1. hexagonal Rb3Sb in P63/mmc, (0001) surface, 5.6 Å film: PW91 electron affinity χ 0.5 eV [experiment: Rb3Sb (cubic): electron affinity = 1.2 eV (p-type)]
2. Ta2HfSi6 (001) surface in #21, 19.9 Å film: r2SCAN surface energy 2.5 J m⁻²
3. Zn3CdMgS5 (11-20) surface in #160, 3.8 Å film: r2SCAN (remark: doubtful: it includes the strain energy of another functional's geometry) surface energy 0.4 J m⁻²
4. ZnSO4 in #82: PBE a 5.018 angstrom, c-axis lattice parameter 7.576 angstrom, theoretical density 2.811 g/cm³, mean NN distance 1.575 angstrom, minimum nearest-neighbour distance 1.497 angstrom [experiment: ZnSO4 (zinkosite, Pnma): density = 3.883 g/cm³ (298 K)]
5. B4N3P (010) surface in #8, 6.8 Å film: LDA electron affinity χ 3.9 eV
6. SnS (010) surface in #62, 8.1 Å film: LDA surface energy 0.6 J m⁻²
7. Y2ScInN4 in I4/mmm, (100) surface, 4.8 Å film: r²SCAN+SOC (remark: doubtful: it includes the strain energy of another functional's geometry) surface energy 1.0 J m⁻²
8. NiFe in P-6m2, (11-20) surface, 7.4 Å film: optB88-vdW (remark: doubtful: it includes the strain energy of another functional's geometry) surface energy 2.7 J m⁻²
9. chalcopyrite CuInS2 in I-42d, (110) surface, 9.9 Å film: HSE06 electron affinity χ 4.2 eV [experiment: CuInS2 (chalcopyrite, I-42d): electron affinity = 4.04 eV]
10. Al3BP4 in #215: r²SCAN+SOC mean atomic volume 18 Å3/atom
11. CeO2 in I41/amd, (100) surface, 8.5 Å film: r2SCAN valence band maximum below the vacuum level 5.6 eV [experiment: CeO2 (Fm-3m): ionisation energy = 7.6 eV (film, (100) face, photoelectron spectroscopy)]
12. ordered W0.5Mo0.5N in #156: PBE a 5.749 angstrom, c-axis lattice parameter 5.713 angstrom
13. wurtzite MgTe in P63mc: LDA (remark: doubtful: it includes the strain energy of another functional's geometry) heat of formation -0.8 eV/atom [experiment: formation enthalpy = -209.3 kJ/mol, or -1.085 eV/atom (wurtzite, 298 K)]
14. Ga2Al3P2As3 in Imm2, (100) surface, 8.0 Å film: r²SCAN+D3(BJ) valence band maximum below the vacuum level 5.6 eV
15. GaNiS2Br2, two-dimensional (2D) nanosheet: r2SCAN workfunction 5.8 eV
16. rhombohedral BN, two-dimensional (2D) nanosheet, 1 layer: HSE06@PBE electron affinity χ 1.0 eV [experiment: BN (cubic, F-43m): electron affinity = -0.3 eV]
17. Al3GaIn2As6 in #12, Va_In[0], 36-atom cell: PBE density of states within about 0.4 eV of the Fermi energy 0.370 states/eV per atom
18. Ga5AlP3Sb3 in P3m1, neutral Ga vacancy (site 4 of 5), 36-atom cell, from the pure elements: PBE+D3 (remark: doubtful: it includes the strain energy of another functional's geometry) formation enthalpy 3.4 eV
19. zincblende CdO (110) surface, 10.9 Å film: PBE mean NN distance 2.182 angstrom, film thickness (nucleus to nucleus) 9.143 angstrom, minimum nearest-neighbour distance 2.108 angstrom
20. Hf3TiN4 in Pmmm: PBEsol density of states within about 0.4 eV of the Fermi energy 0.328 states/eV per atom
21. Mo3WCo2Ta3 in #146: EAM (force field) incompressibility 189 GPa
22. NiCo3Si8 in #2, As_Si (next to 2 Co and 2 Ni), 1 in 24: LDA (remark: doubtful: it includes the strain energy of another functional's geometry) substitution energy 0.8 eV
23. Sn3Ge4C3 in #8: PBEsol mean atomic volume 19 Å3/atom
24. Mo4Ti3 in #12: PBE minimum nearest-neighbour distance 2.639 angstrom
25. ordered MoSe1.5Te0.5 in #8, two-dimensional (2D) nanosheet, 2 layers: PBE (remark: doubtful) electron affinity χ 3.6 eV
26. GaScY2N4 in #160: PBE calculated largest energy gap near the Fermi level 0.541 eV, calculated energy gap between occupied and unoccupied states 0.541 eV
27. Mo5Nb (010) surface in #65, 6.7 Å film: PBEsol surface energy 3.1 J m⁻²
28. Ga3YSc6N10 in #38: vdW-DF-C09 (remark: doubtful: it includes the strain energy of another functional's geometry) heat of formation -1.8 eV/atom
29. Ca4Cd4AsP3Cl4 in #187: PBE mean atomic volume 28 Å3/atom
30. rocksalt MgO (110) surface, 7.5 Å film: PBE+D3(BJ) electron affinity χ 2.7 eV [experiment: MgO (rocksalt, Fm-3m): electron affinity = 0.85 eV (300 K)]
31. Ba7Ga4As9 in Pmmn, neutral As vacancy (site 5 of 5), 40-atom cell, from the pure elements: AM05 (remark: doubtful: it includes the strain energy of another functional's geometry) formation enthalpy 1.9 eV
32. Al2NiCo in #51, Co_Ni[0], 32-atom cell: PBEsol density of states within about 0.4 eV of the Fermi energy 0.555 states/eV per atom, total spin moment per cell 0.022 μ_B, maximum atom-resolved spin moment 0.007 μ_B